Calculated properties

Crystal	Symmetry	System	Theory	Result	expt.
SbO2	C2/c	in the unit cell of BiO2	GW (G₀W₀@r²SCAN)	theoretical bandgap energy 3.14 eV	unstrained SbO2 (Pna21): band gap = 3.26 eV (powder, UV-vis absorption at room temperature)
CsUO3Br	P21/m	-	DFT (PBEsol)	low-frequency dielectric constant 10.5	-
NbRu2Ni	P4/mmm	-3.6% biaxial strain in the (100) plane	SevenNet-0 (machine-learned potential)	V/N 13.9 Å³ per atom	-
Ba3SiSe	Imma	-	SG4	B0 26 GPa	-